Computed values

crystal	symmetry	system	method	remark	result	observed
tetragonal BaSrCu2S2F2	P4mm	shear strain of +1.2% between the [110] and [001] directions	DFT (PBEsol)	-	theoretical smallest direct gap 1.629 eV	-
monoclinic Mg3ZnSeTe3	Cm	-	TASK	-	theoretical smallest direct gap 3.319 eV	-
monoclinic CaClI	C2/m	[001] axis strained uniaxially by +3%	rVV10	-	theoretical smallest direct gap 3.870 eV	-
orthorhombic ZnSnO3 (zinc tin trioxide)	Amm2	-	PBE0+SOC	-	theoretical smallest direct gap 2.937 eV; shear modulus (Hill average) 26.63 GPa; Young's modulus (Hill average) 72.57 GPa; Poisson's ratio (Hill average) 0.362; longitudinal speed of sound in a polycrystal 5.172 km/s; transverse speed of sound in a polycrystal 2.403 km/s	ZnSnO3 (R-3): optical gap = 3.7 eV (at an unstated temperature, by optical absorption)
trigonal Cd3Zn3SeTe5	P3m1	+3% axial strain along [0001] at fixed cross-section	DFT (PBEsol)	doubtful: the gap is so narrow that the bands may be crossed or inverted	theoretical smallest direct gap 0.137 eV	-
cubic LiScNiSn	F-43m	-	DD-RSH-CAM	-	theoretical smallest direct gap 0.890 eV	-
trigonal Na3In3SeS5	P31m	under 1 GPa	DD-r2SCANH	-	theoretical smallest direct gap 3.587 eV	-
orthorhombic Cd2Hg2SeTe3	Pmm2	-	TPSSh	-	theoretical smallest direct gap 0.484 eV	-
tetragonal AgCuTlInS4	I-4	-	B3LYP	-	theoretical smallest direct gap 0.774 eV	-
orthorhombic Al4CO4 (aluminium tetraoxycarbide)	Cmc21	+2.25% axial strain along [001] at fixed cross-section	PBEsol+D3	-	theoretical smallest direct gap 3.793 eV	-
monoclinic NaNbOCl4	C2	-	DD-r2SCANH+SOC	-	theoretical smallest direct gap 4.736 eV	-
orthorhombic AlTaO4 (aluminum orthotantalate)	Cmmm	with the lattice vectors of GaTaO4	rMGGAC	-	theoretical smallest direct gap 2.539 eV	-
orthorhombic Pb3SeTe2	Immm	(001) in-plane biaxial strain of +2%, no out-of-plane cell relaxation	DFT (PBEsol)	-	theoretical smallest direct gap 0.502 eV	-
Al2BPAs2	P3m1	-	HLE16	-	theoretical smallest direct gap 0.620 eV	-
triclinic SrCu2SiS3Se	P1	-0.8% biaxial strain parallel to (001)	r2SCAN+D4	-	theoretical smallest direct gap 1.748 eV	-
tetragonal CuAl3P2Se2	P-4m2	+2% biaxial strain parallel to (001)	M06-SX	-	theoretical smallest direct gap 2.088 eV	-
tetragonal ordered GaAs0.875Sb0.125	P-4m2	-	DFT (PBEsol)	-	theoretical smallest direct gap 0.219 eV	-
Ga5AlSb6	R3	-	DFT (PBEsol)	doubtful: the gap is so narrow that the bands may be crossed or inverted	theoretical smallest direct gap 0.087 eV	-
monoclinic LaAuSO2	P21	-3.6% biaxial strain parallel to (001)	HSE06 hybrid DFT	-	theoretical smallest direct gap 2.612 eV; energy relative to the unstrained cell 16.52 meV/atom; mean in-plane stress, positive in tension -3.739 GPa	-
wurtzite cadmium monosulfide	-	[1-100] axis strained uniaxially by -1.5%	HSE06 hybrid DFT	-	theoretical smallest direct gap 2.144 eV; energy relative to the unstrained cell 0.954 meV/atom; uniaxial stress, positive in tension -0.773 GPa	unstrained CdS (P63mc): band gap = 2.42 eV (bulk)
trigonal Mg2Cd4Se5Te	P3m1	-	evGW0@r2SCAN	-	theoretical smallest direct gap 1.522 eV	-
triclinic Nb2MoO8	P1	-	MN12-SX	-	theoretical smallest direct gap 4.092 eV	-
tetragonal ScAgMo2O8	I-4m2	under 7.5 GPa	HSE06 hybrid DFT	-	theoretical smallest direct gap 2.203 eV	-
rhombohedral Ga7NAs6	R3	-	HISS	-	theoretical smallest direct gap 1.515 eV	-